Calculated properties

Crystal; Symmetry; Case; Theory; Remark; Result; measured
molybdenum sulfide selenide; C2/m, #12; sheet, 1-layer slab; DFT (LDA); -; calculated band gap 1.58 eV; MoSeS (P3m1): band gap 1.96 eV (film, 1 layer, 13 K, scanning tunnelling spectroscopy)
In3Ga2P5; Cm, #8; Mg_In (site 2 of 3), 1-in-9 replacement; DFT-PBEsol; -; "calculated largest Eg near the Fermi energy 0.359 eV; calculated energy gap between occupied and unoccupied states 0.000 eV"; -
LuSi2NbO8; I-4m2, #119; Ga_Si (site 1 of 2), 1-in-6 replacement; DFT-HSE06; -; "calculated largest Eg near the Fermi energy 3.468 eV; calculated energy gap between occupied and unoccupied states 0.000 eV; maximum local spin moment 0.222 Bohr magnetons"; -
InSbTe3; R3m, #160; sheet, 2-layer; PBE+D3(BJ); doubtful; E_vac − EF 4.50 eV; -
InGa2P2As; Imm2; (100) surface, 4.0 Å film; HSE06@PBE; -; calculated band gap 2.47 eV; -
Ge3Hf3N8; P-6, #174; -; DFT-PBE; -; "a 8.581 angstrom; lattice parameter c 3.280 angstrom"; -
K2TaNbO6; Fm-3m; neutral K vacancy, 40-atom cell, from the pure elements; DFT-r2SCAN; -; ΔEf 4.84 eV; -
TiCrC2; R-3m; (11-20) surface, 7.3 Å film; DFT-PBEsol; -; E_vac − EF 4.42 eV; -
Cr3Fe3Ir2; P-6m2, #187; -; r2SCAN+SOC; -; density of states within about 0.4 eV of the Fermi energy 0.958 states/eV per atom; -
2H-molybdenum ditelluride; -; V_Te^{×}, 24-site supercell, μ_Mo at the Mo-rich limit; DFT (LDA); doubtful: it includes the strain energy of another functional's geometry; ΔEf 2.78 eV; -
α-tin selenide; Pnma, #62; sheet, 3-layer; rVV10; doubtful; calculated band gap 0.74 eV; SnSe (alpha phase monolayer, staggered black-phosphorus type, Pnma): band gap 2.12 eV (monolayer, film, 4.2 K, scanning tunneling spectroscopy)
HfSeTe; P3m1; sheet, 4 layers; PBE+D3(BJ); doubtful; E_vac − EF 4.85 eV; -